NaSbSeTe [R3m]
functional: DFT (PBEsol)
volume: 28.0 Å³ per atom

B1 ScSe(001) surface, film thickness 8.1 Å
functional: DFT (PBE)
work function: 2.95 eV

orthorhombic Hf3ZrO8 [Amm2, #38], neutral Hf_i, 24-atom host supercell
functional: HSE06@PBE
calculated widest gap near the Fermi level: 3.133 eV
calculated gap between filled and empty levels: 1.643 eV

cubic Na6S2O8FCl [Fm-3m, #225], neutral Na_i, 36-atom host supercell
functional: PBE+D3
remark: doubtful
net spin moment of the cell: 0.219 μB
largest spin moment on one atom: 0.027 μB

tetragonal BaIn2SiGe(100) surface [I4mm, #107], film thickness 6.9 Å
functional: DFT (PBEsol)
work function: 3.75 eV

FeB-type YNi(010) surface [Pnma, #62], film thickness 8.1 Å
functional: DFT (PBEsol)
density of states within about 0.2 eV of the Fermi level: 0.749 states/eV per atom

monoclinic SnSi3CGe3 [Cm, #8]
functional: SevenNet-0 (machine-learned potential)
energy of formation: 0.20 eV per atom

trigonal In4TeSe2S [P3m1, #156], Cl_Se (site 2 of 2), on 1 of 8 sublattice sites
functional: PBE+D3(BJ)
remark: doubtful: the moment doesn't fit the electron count, so bands are partly filled on this k-mesh
net spin moment of the cell: 0.556 μB
largest spin moment on one atom: 0.043 μB

monoclinic HfS3 [P21/m, #11], two-dimensional crystal, number of layers: 2
functional: r2SCAN meta-GGA
electron affinity: 4.75 eV

trigonal TaNb3S4Se4 [P3m1, #156], N_S (site 1 of 4), with 25% nitrogen
functional: r2SCAN+D3(BJ)
density of states within about 0.4 eV of the Fermi level: 0.528 states/eV per atom

LiGaAsI [R3m]
functional: MS2
calculated widest gap near the Fermi level: 0.982 eV
calculated gap between filled and empty levels: 0.982 eV

antifluorite Mg2Ge(111) surface, film thickness 11.1 Å
functional: PBEsol+D3(BJ)
surface energy: 1.01 J/m²

monoclinic Hf2S3Se [Cm, #8]
functional: rVV10
energy of formation: -1.60 eV per atom

wurtzite GaP(11-20) surface, film thickness 7.7 Å
functional: DFT (PBEsol)
calculated band gap: 1.66 eV
lab value: GaP (wurtzite, P63mc): band gap = 2.13 eV (nanostructure, 4 K)

BaPbSO6 [F-43m], neutral Ba vacancy, 36-atom cell
functional: r2SCAN+rVV10
remark: doubtful: the average over energy may be far from the value at the Fermi level itself, and can even change the other way
density of states within about 0.4 eV of the Fermi level: 0.874 states/eV per atom

In3GaSe2S2 [R3m], Bi substituting for Se (site 1 of 2), 1 in 8
functional: PBE+D3(BJ)
remark: doubtful: the moment doesn't fit the electron count, so bands are partly filled on this k-mesh
net spin moment of the cell: 0.556 μB
largest spin moment on one atom: 0.174 μB

tetragonal TaAs(100) surface [I41md, #109], film thickness 6.9 Å
functional: LAK
remark: doubtful: it includes the strain energy of another functional's geometry
surface energy: 2.13 J/m²

trigonal HfTiS4 [P-3m1, #164], Sc_Ti, on 1 of 4 sublattice sites
functional: DFT (PBEsol)
remark: doubtful: it includes the strain energy of another functional's geometry
substitution energy: -0.40 eV

orthorhombic In2SeS [Pmn21, #31]
functional: DFT (PBEsol)
calculated band gap: 1.18 eV

rhombohedral PtTe [R-3m, #166], Br_Te, on 1 of 14 sublattice sites
functional: MACE-MPA-0 (machine-learned potential)
remark: doubtful: it includes the strain energy of another functional's geometry
substitution energy: 0.46 eV

monoclinic Ge3Si11 [Cm, #8], neutral V_Si (site 10 of 11), 56-atom simulation cell, Ge-rich chemical potentials
functional: PET-OMat-S (machine-learned potential)
defect formation energy: 3.37 eV

tetragonal In2GaSb3(100) surface [I-4m2, #119], film thickness 6.8 Å
functional: PET-OMat-S+D3(BJ) (machine-learned potential)
surface energy: 0.58 J/m²

A15 Nb3Sn [Pm-3n, #223]
functional: r2SCAN+rVV10
density of states within about 0.4 eV of the Fermi level: 1.121 states/eV per atom

cubic LiIn(110) surface [Pm-3m, #221], film thickness 4.7 Å
functional: r2SCAN meta-GGA
mean distance to the nearest neighbour: 2.978 Å
distance between the film's outermost nuclei: 3.180 Å
shortest distance between two atoms: 2.978 Å